{"compound": "MnZn4S5", "space_group": "P3m1", "system": "-2.4% biaxial strain in the (11-20) plane, other dimensions held", "method": "GGA-PBEsol", "net magnetic moment μ [μB per atom]": 0.50}
{"compound": "cubic lead hafnium oxide", "space_group": "Pm-3m, No. 221", "method": "MS2", "atomic volume [Å^3/atom]": 14.0, "experimental value": "PbHfO3 (Pbam): volume 13.97 Å³/atom (diffraction)"}
{"compound": "ferroelectric LN", "space_group": "R3c, No. 161", "system": "+1.6% uniaxial strain along [0001]", "method": "GGA-PBEsol", "atomic volume [Å^3/atom]": 10.6, "experimental value": "unstrained LiNbO3 (R3c): volume 10.63 Å³/atom (293 K, diffraction)"}
{"compound": "In2Ga3AlAs6", "space_group": "P1, No. 1", "system": "+1.2% biaxial strain in the (001) plane", "method": "PET-OMAD-S (machine-learned potential)", "atomic volume [Å^3/atom]": 24.9}
{"compound": "ordered Ta0.5Nb0.5N", "space_group": "Pmm2, No. 25", "method": "GGA-PBE", "atomic volume [Å^3/atom]": 10.9}
{"compound": "In2Fe2CSe", "space_group": "P4mm, No. 99", "method": "PET-OMat-S (machine-learned potential)", "shear modulus (VRH average) [GPa]": 25.06, "isotropic Young's modulus in the Voigt–Reuss–Hill (VRH) scheme [GPa]": 64.71, "elastic modulus C11 [GPa]": 157.4, "elastic modulus C12 [GPa]": 45.31, "elastic modulus C13 [GPa]": 29.29, "elastic modulus C33 [GPa]": 42.51}
{"compound": "Mg2CdZn3O6", "space_group": "Cm, No. 8", "method": "PBE0@PBE", "calculated E_gap [eV]": 3.58}
{"compound": "ordered In0.75Ga0.25N", "space_group": "C2/m, No. 12", "system": "+0.8% biaxial strain in the (001) plane", "method": "GFN1-xTB (tight binding)", "atomic volume [Å^3/atom]": 13.5}
{"compound": "ordered Ge0.2Si0.8C", "space_group": "P3m1, No. 156", "method": "GGA-PBEsol", "remark": "without LO-TO splitting", "highest-frequency Γ mode without LO–TO splitting [cm-1]": 910}
{"compound": "ZrOS", "space_group": "P213", "method": "GGA-PBEsol", "D_calc [g/cm^3]": 5.049, "⟨dNN⟩ [angstrom]": 2.242, "a-axis lattice constant [angstrom]": 5.680, "average distance from the Zr site to its 3 nearest neighbors [angstrom]": 2.073, "experimental value": "density 4.87 g/cm³ (cubic), a = 5.696 Å"}
{"compound": "Sn3CGe2", "space_group": "I-4m2, No. 119", "method": "PET-OMAD-S (machine-learned potential)", "atomic volume [Å^3/atom]": 23.8}
{"compound": "cubic zinc(II) selenide", "system": "+3.6% biaxial strain in the (001) plane, other dimensions held", "method": "WC", "hole effective mass (harmonic mean over directions) [m₀]": 0.201, "energy relative to the unstrained structure [meV atom⁻¹]": 22.91, "average in-plane normal stress (+ tensile, − compressive) [GPa]": 4.225, "experimental value": "unstrained ZnSe (zincblende, F-43m): hole mass 0.6 m_e"}
{"compound": "GaScAl2O6", "space_group": "R3", "system": "-2.25% biaxial strain in the (0001) plane, other dimensions held", "method": "PET-MAD-S 1.6+D3(BJ) (machine-learned potential)", "energy relative to the unstrained structure [meV atom⁻¹]": 18.19, "average in-plane normal stress (+ tensile, − compressive) [GPa]": -14.30}
{"compound": "CdZnSn4O10", "space_group": "Amm2", "system": "-2% biaxial strain in the (010) plane", "method": "LDA", "atomic volume [Å^3/atom]": 13.0}
{"compound": "HfTiO4", "space_group": "R-3m", "method": "SevenNet-0 (machine-learned potential)", "atomic volume [Å^3/atom]": 10.1}
{"compound": "K2CuNbO4", "space_group": "P-6m2", "method": "AM05", "density of electronic states g(E) within roughly 0.2 eV on either side of the Fermi level [states/eV per atom]": 0.188}
{"compound": "Mg2CeCu9", "space_group": "P63/mmc", "method": "LDA", "remark": "doubtful", "density of electronic states g(E) within roughly 0.4 eV on either side of the Fermi level [states/eV per atom]": 0.895}
{"compound": "MnPbO4", "space_group": "Cmmm, No. 65", "method": "PET-OMat-S (machine-learned potential)", "atomic volume [Å^3/atom]": 12.2}
{"compound": "SnSi3C2Ge2", "space_group": "Cm", "method": "LAK", "density of electronic states g(E) within roughly 0.2 eV on either side of the Fermi level [states/eV per atom]": 0.212}
{"compound": "In3PAs2", "space_group": "I-4m2, No. 119", "method": "r²SCAN", "elastic modulus C13 [GPa]": 48.13, "elastic modulus C33 [GPa]": 88.55, "elastic modulus C44 [GPa]": 41.07, "Poisson's ratio νH in the Hill approximation": 0.285, "HV (empirical estimate) [GPa]": 4.682, "longitudinal sound velocity vl (polycrystalline) [km s⁻¹]": 4.412}
{"compound": "PbSi7C4Ge4", "space_group": "P3m1, No. 156", "method": "GGA-PBEsol", "calculated E_gap [eV]": 0.00}
{"compound": "ordered CdSe0.5Te0.5", "space_group": "R-3m, No. 166", "method": "GGA-PBEsol", "density of electronic states g(E) within roughly 0.2 eV on either side of the Fermi level [states/eV per atom]": 0.319, "⟨vF⟩ [10⁵ m/s]": 4.770}
{"compound": "wurtzite Si0.5Ge0.5", "space_group": "P63mc, No. 186", "system": "+1.2% uniaxial strain along [11-20]", "method": "LDA", "frequency of the lowest Γ-point optical mode (negative values denote imaginary frequencies) [cm-1]": 71.42}
{"compound": "ZrSiO4 (zirconium orthosilicate)", "space_group": "P-4m2, No. 115", "method": "GGA-PBE", "atomic volume [Å^3/atom]": 10.5, "experimental value": "ZrSiO4 (I41/amd): volume 10.90 Å³/atom (diffraction)"}
{"compound": "Cd2Zn2S3Se", "space_group": "P3m1", "system": "+1% uniaxial strain along [0001]", "method": "MACE-MPA-0 (machine-learned potential)", "atomic volume [Å^3/atom]": 24.2}
{"compound": "Fe3CoB4", "space_group": "Pm, No. 6", "system": "+2% uniaxial strain along [001]", "method": "GGA-PBEsol", "density of electronic states g(E) within roughly 0.2 eV on either side of the Fermi level [states/eV per atom]": 0.680, "spin polarization near EF [%]": -71.52, "largest local magnetic moment (spin contribution) [Bohr magnetons]": 1.255, "energy relative to the unstrained structure [meV atom⁻¹]": 2.084, "uniaxial stress (tension positive) [GPa]": 4.581}
{"compound": "ordered Ca0.5Sr0.5HfO3", "space_group": "P4/mmm, No. 123", "system": "at 3 GPa", "method": "GGA-PBE", "remark": "doubtful", "hole effective mass (harmonic mean over directions) [m₀]": 1.268}
{"compound": "Ge2SSe", "space_group": "Pmc21", "method": "rVV10", "calculated E_gap [eV]": 1.13, "experimental value": "Ge2SSe (alloy, Pnma): band gap 1.28 eV (optical absorption)"}
{"compound": "cubic indium(III) nitride", "method": "LDA", "shear modulus (VRH average) [GPa]": 54.82, "isotropic Young's modulus in the Voigt–Reuss–Hill (VRH) scheme [GPa]": 146.5, "elastic modulus C11 [GPa]": 187.0, "elastic modulus C12 [GPa]": 129.5, "elastic modulus C44 [GPa]": 84.34, "Poisson's ratio νH in the Hill approximation": 0.336}
{"compound": "FeO", "space_group": "Fm-3m", "system": "+4.5% uniaxial strain along [111], other dimensions held", "method": "GGA-PBE", "calculated E_gap [eV]": 0.00}
{"compound": "ordered W0.5Mo0.5N", "space_group": "P-3m1, No. 164", "method": "MACE-MPA-0 (machine-learned potential)", "remark": "without LO-TO splitting", "highest-frequency Γ mode without LO–TO splitting [cm-1]": 633}
{"compound": "ZrSi2O6", "space_group": "C2, No. 5", "method": "GGA-PBEsol", "atomic volume [Å^3/atom]": 15.5}